HSE06 predicts that monoclinic Ba3Sr3BiSb2Cl3 (Cm) has a volume of 38 Å³ per atom.

PET-OMat-S (machine-learned potential) predicts that hexagonal Sc3Au2CuZn3 intermetallic (P-62m) (remark: doubtful: it relaxed to a cell whose proportions differ from the given one's by over 8%) has a volume of 18 Å³ per atom.

MACE-MPA-0 (machine-learned potential) gives monoclinic NbCr2W2 intermetallic (Cm) a volume of 15 Å³ per atom.

HSE06 gives tetragonal Rb2ZrCl4Br2 (I4/m) a volume of 33 Å³ per atom.

PBEsol gives rhombohedral IrPt2AgO6 (iridium platinum silver oxide) (R3) a volume of 12 Å³ per atom.

r²SCAN-L predicts that In5Ga3 (Fmmm) has a volume of 24 Å³ per atom.

r2SCAN gives TaAs (Cmcm) a volume of 17 Å³ per atom.

rVV10 gives orthorhombic TaMoS4 (tantalum molybdenum sulfide) (Pmma) a volume of 19 Å³ per atom.

r2SCAN predicts that rhombohedral Ta2O3 (tantalum oxide) (R-3) has a volume of 14 Å³ per atom.

r2SCAN predicts that rhombohedral Fe3Ge2 (iron germanide) (R-3m) (remark: doubtful) has a volume of 14 Å³ per atom.

r2SCAN predicts that VPd2Cu (P4/mmm) has a volume of 14 Å³ per atom.

As measured, HgS (F-43m) has a volume of 25.05 Å³/atom (diffraction). Stillinger-Weber (force field) gives orthorhombic mercury sulfide (Cmc2_1) a volume of 25 Å³ per atom.

r2SCAN gives orthorhombic Mn3ReAl2 intermetallic (Amm2) a volume of 12 Å³ per atom.

PBEsol predicts that Cu2GeSe2Te (Imm2) has a volume of 23 Å³ per atom.

mBEEF predicts that monoclinic IrPtGe2Si2 (C2/m) has a volume of 16 Å³ per atom.

PBEsol predicts that orthorhombic ScTa3Nb5 intermetallic (Imm2) has a volume of 18 Å³ per atom.

SevenNet-l3i5+D3(BJ) (machine-learned potential) predicts that orthorhombic La2OSe2 (Cmcm) has a volume of 24 Å³ per atom.

PET-MAD-S 1.6 (machine-learned potential) gives monoclinic Pb2HgO2Cl2 (C2/m) a volume of 22 Å³ per atom.

r2SCAN predicts that Ba2Pt6GeAs (R-3m) has a volume of 22 Å³ per atom.

PET-OMAD-S+D3(BJ) (machine-learned potential) predicts that orthorhombic ZnSbI (Cmcm) has a volume of 31 Å³ per atom.

r²SCAN+D3(BJ) gives NbMoSe2Te2 (Cm) a volume of 23 Å³ per atom.

EAM (force field) gives tetragonal FeCoPt4Ni2 intermetallic (I4/mmm) a volume of 13 Å³ per atom.

PET-OMat-S (machine-learned potential) predicts that cubic SrPdP (strontium palladium phosphide) (P2_13) has a volume of 22 Å³ per atom.

PBEsol predicts that monoclinic Co3TlInO8 (cobalt thallium indium oxide) (Cm) has a volume of 11 Å³ per atom.